Calculated properties

Sn₃HfS₃Se₅ (P3m1), +2% biaxial strain in (0001), no Poisson relaxation / r2SCANh / calculated lowest direct band-gap energy E_dir: 1.935 eV / median optical transition energy: 5.453 eV
La₂Rh₃Zn (R3̄m) / vdW-DF3-opt1 / formation energy: -0.71 eV atom⁻¹
LaPt₄CuGa₂ (C2/m), (001)-plane biaxial strain: +1.5% / r2SCAN / electronic density of states near the Fermi level (within about 0.2 eV): 0.410 states/eV per atom / E_strain: 6.310 meV atom⁻¹ / avg. in-plane stress (+ = tension): 3.918 GPa
2H-tantalum disulphide (P6₃/mmc) / r2SCAN+rVV10 / formation energy: -1.26 eV atom⁻¹; vs lab value: formation enthalpy -354 kJ/mol, or -1.223 eV/atom (powder, Kubaschewski's thermochemical tables)
MnFeGe (Pmmn), (001)-plane biaxial strain: +2.4% / HSE06 / electronic density of states near the Fermi level (within about 0.2 eV): 0.395 states/eV per atom / spin polarization near the Fermi level: -5.75 % / largest local spin magnetic moment μ_spin: 3.738 μ_B
Ta₂WFe (P4/mmm), FM spin arrangement / BLYP+SOC / net magnetization: 0.13 μ_B/atom
lutetium trichloride (P6₃/m), in the LuBr₃ lattice / HSE06+D3 / calculated E_gap: 5.59 eV
ordered Cd₀.₅Zn₀.₅S₀.₅Se₀.₅ (P6₃mc) / HSE06 / density ρ: 4.937 g/cm³ / mean nearest-neighbour (NN) spacing: 2.426 Å / lattice parameter a: 4.093 Å / mean distance d_avg of the 4 nearest atoms from the Cd site: 2.562 Å
Ba₂CdS₃ (P3̄m1) / TASK (remark: doubtful) / direction-averaged hole mass m_h (harmonic mean): 0.912 m0
Ti4MnCo (Cmmm) / r2SCAN / electronic density of states near the Fermi level (within about 0.2 eV): 1.137 states/eV per atom / G_VRH: 65.82 GPa / Hill-averaged Young's modulus: 173.1 GPa / ν_H: 0.315 / isotropic aggregate V_P: 6.398 km s⁻¹ / polycrystalline shear wave velocity: 3.324 km s⁻¹
Al₃Sb₂As (Cmcm), uniaxially strained by +2.4% along [001] / HSE06 / calculated E_gap: 0.00 eV
L10 CoPt (P4/mmm) / PBEsol / lowest q = 0 optical phonon frequency ν_opt (minus sign if imaginary): 162.3 cm-1